Compound	Space group	Case	Method	Remark	Result	observed
Pt3TeS4Se	R3	-	r2SCAN+D3(BJ)	-	mean atomic volume 20 Å³/atom	-
Sc3AlN4	I4/mmm, No. 139	P = 2.5 GPa	vdW-DF-C09	-	computed direct band gap 0.290 eV	-
Sc2HfAu	P4/mmm, No. 123	-	r2SCAN	-	min. optical phonon freq. at Γ (imag. as negative) 79.45 cm^-1	-
Ti2N	P-31m, No. 162	-	LAK	-	E_f -1.3 eV/atom	Ti2N (P42/mnm): formation enthalpy -397.4 kJ/mol (handbook value quoted as experimental)
AuCuIn2Te4	I-4	-	HSE06	-	computed direct band gap 0.581 eV; reciprocal of the direction-averaged inverse hole effective mass 0.127 m_e	-
BaSrAl4O8	P1, No. 1	-	MS0	doubtful	reciprocal of the direction-averaged inverse hole effective mass 6.747 m_e	-
YAlCO	R-3m, No. 166	-	HSE12	without LO-TO splitting	ω_max(Γ) 786 cm^-1	-
LaMn2O6	P-31m	-	SevenNet-0 (machine-learned potential)	-	K0 120 GPa	-
MgTiFe4	F-43m, No. 216	-	r2SCAN	doubtful	E_f 0.0 eV/atom	-
LaPdCuZn	R3m	-	LDA	-	density of states N(E) averaged over approximately EF ± 0.2 eV 0.621 states/eV per atom; ⟨vF⟩ 4.847 10⁵ m/s	-
La4Ni3PtBi4	P-43m, No. 215	-	revTPSS	doubtful: it includes the strain energy of another functional's geometry	E_f -0.7 eV/atom	-
lithium niobite (LiNbO2)	-	-	r2SCAN	-	mean atomic volume 10 Å³/atom	volume 9.66 Å³/atom (diffraction)